DFT results

formula & space group & system & experiment & theory & remark & result \\
\hline
rosiaite (PbSb$_2$O$_6$) & - & W substituting for Sb, site fraction 1/12 & - & DFT (PBEsol) & doubtful: the moment doesn't fit the electron count, so bands are partly filled on this k-mesh & cell spin magnetic moment 0.778 Bohr magnetons; maximum spin magnetic moment on a single atom 0.224 Bohr magnetons \\
(100)-oriented Mg$_2$Zn$_3$Te$_5$ surface & Imm2 & 4.4-Å-thick slab & - & DFT (PBEsol) & - & calculated E$_{gap}$ 2.56 eV \\
(100)-oriented Si$_3$CGe$_2$ surface & I$\bar{4}$m2 & 3.6-Å-thick slab & - & rev-vdW-DF2 & doubtful: the gap is so narrow that the bands may be crossed or inverted & calculated E$_{gap}$ 0.14 eV \\
PtCdPb & F-43m & - & - & DFT (PBEsol) & - & average volume per atom 23.0 Å³ per atom \\
mitrofanovite Pt3Te4 & R-3m & neutral Pt vacancy (next to 3 Pt and 3 Te), 28-atom cell, Te-rich & - & DFT (PBE) & - & formation energy E$_f$ 1.09 eV \\
InGaSeTe & P3m1 & two-dimensional structure, 1L & - & HSE06 hybrid DFT & - & calculated minimum direct energy gap 2.549 eV \\
ZrO2 & P42/nmc & N substituting for O, 1 in 16 & - & SevenNet-0 (machine-learned potential) & doubtful: the cells may differ in a second way, such as a distortion that only some of them made, so their differences needn't come from the stated change & ΔE$_{sub}$ 5.02 eV \\
zinc-blende GaAs & F-43m & (110) surface, 22.4 Å film & ionisation energy 5.4 eV (single crystal, (110) face, cleaved surface, photoelectric yield spectra) & MS2 & - & ionization potential (IP) 5.10 eV \\
(11$\bar{2}$0)-oriented Ga$_5$P$_3$As$_2$ surface & R3m & 7.9-Å-thick slab & - & PBE0 & - & CBM depth below vacuum 3.46 eV \\
NbW2MoS8 & P3m1 & neutral W vacancy (site 1 of 2), 36-atom cell & - & PBE+D3(BJ) & - & average outward relaxation of the first-neighbor shell around the defect 0.001 Å; maximum host-atom displacement 0.308 Å \\
CdCl2-type NiCl$_2$ & R$\bar{3}$m & - & ordered moment 2.11 μB (CdCl2 type, for Ni) & DFT-LDA & - & maximum spin magnetic moment on a single atom 1.414 Bohr magnetons \\
Ta3C2N & R32 & - & - & MACE-MPA-0 (machine-learned potential) & - & average volume per atom 11.4 Å³ per atom \\
(10$\bar{1}$0)-oriented wurtzite InAs surface & - & 7.4-Å-thick slab & InAs (F-43m): surface energy 0.43 J/m² (single crystal, (110) face, indentation) & r2SCAN meta-GGA & - & E$_{surf}$ 0.48 J/m2 \\
(110)-oriented half-Heusler LuPtBi surface & F$\bar{4}$3m & 9.4-Å-thick slab & - & DFT (PBE) & - & mean nearest-neighbour distance 2.801 Å; film thickness t from the outermost nuclear positions 7.542 Å; shortest interatomic contact 2.693 Å \\
InB$_3$N$_4$ & P$\bar{4}$3m & - & - & DFT (PBE) & doubtful: it includes the strain energy of another functional's geometry & E$_{form}$ -0.13 eV/atom \\
Al$_2$TeSe & - & two-dimensional structure & - & HSE06@PBE & - & calculated E$_{gap}$ 2.49 eV \\
PtPdSi & F-43m & Au substituting for Pd, 1 in 8 & - & r2SCAN meta-GGA & - & density of states N(E) averaged over approximately E$_F$ ± 0.4 eV 0.397 states/eV per atom \\
(010)-oriented TeO$_2$ surface & P2$_1$2$_1$2$_1$ & 7.4-Å-thick slab & bulk TeO2 (alpha-TeO2 (paratellurite), P41212): smallest direct gap 3.79 eV (powder, diffuse reflectance spectroscopy) & HSE06@PBE & - & calculated minimum direct energy gap 4.449 eV \\
ordered BiSbSe$_{0.5}$S$_{0.5}$Te$_{2}$ & Cm, no. 8 & 2D sheet, number of layers: 3 & - & PBE0@PBE & - & calculated minimum direct energy gap 0.782 eV \\
ZrTa2C3 & P21/m & (100) surface, 16.6 Å film & - & r²SCAN+D3(BJ)-ATM & doubtful: it includes the strain energy of another functional's geometry & E$_{surf}$ 3.59 J/m2 \\
RbAuCl3 & C2/m & - & - & r2SCAN meta-GGA & - & ρ$_{calc}$ 4.353 g/cm3; mean nearest-neighbour distance 2.517 Å; unit-cell parameter a 12.16 Å; unit-cell edge length b 6.941 Å; c lattice constant 8.079 Å; cell angle beta (conventional cell) 119.6 deg \\
TaMoS4 & C2/m & sheet, 1 layer & - & PBE+D3(BJ) & - & work function φ 5.92 eV \\
SnGe$_4$Si & P3m1 & Sb substituting for Sn, site fraction 1/4 & - & DFT (PBE) & - & density of states N(E) averaged over approximately E$_F$ ± 0.4 eV 0.146 states/eV per atom \\
HfSn3Se3S5 & - & sheet & - & DFT (PBE) & doubtful: it includes the strain energy of another functional's geometry & mixing enthalpy ΔH$_{mix}$ with respect to HfSn$_3$Se$_8$ and HfSn$_3$S$_8$ in the same 2D structure 8.010 meV per atom \\
beta-Si3N4 & P63/m & (0001) surface, 4.4 Å film & bulk Si3N4 (Fd-3m): band gap 4.85 eV (powder, soft X-ray emission and absorption) & RPBE & - & calculated minimum direct energy gap 1.343 eV \\
2H-AlP & - & - & - & revPBE & - & average volume per atom 21.2 Å³ per atom \\
Ta$_3$GeSi$_5$ & - & (001)-oriented slab, thickness ≈ 13 Å, indexed as {0001} in the underlying hexagonal cell & - & DFT (PBE) & - & unit-cell parameter a 4.837 Å; unit-cell edge length b 8.392 Å; mean nearest-neighbour distance 2.576 Å; thickness d from the bottommost to the topmost atom 11.48 Å \\
(001)-oriented GaAl$_2$ surface & Immm & 17.4-Å-thick slab & - & rev-vdW-DF2 & doubtful: it includes the strain energy of another functional's geometry & E$_{surf}$ 1.05 J/m2 \\
WMo$_3$Te$_8$ & Imm2 & neutral missing Te atom (site 2 of 4), 24-atom cell, chemical potentials of the pure elements & - & SevenNet-0 (machine-learned potential) & doubtful: it includes the strain energy of another functional's geometry & formation energy E$_f$ 2.32 eV \\
Ga$_2$AlN$_3$ & R3 & - & Ga2AlN3 (alloy, P63mc): band gap 4.09 eV (film, photoluminescence peak) & DFT (PBE) & - & calculated largest energy gap near the Fermi level 2.412 eV; calculated gap between the highest occupied and lowest unoccupied levels 2.412 eV \\
Ga$_2$SeS & P3m1 & - & - & PBE+D3(BJ) & - & m$_h$* (harmonic average over directions) 0.308 m_e \\
ilmenite NiTiO$_3$ & R$\bar{3}$ & - & volume 10.11 Å³/atom (diffraction) & r2SCAN meta-GGA & not the ground state & average volume per atom 10.0 Å³ per atom \\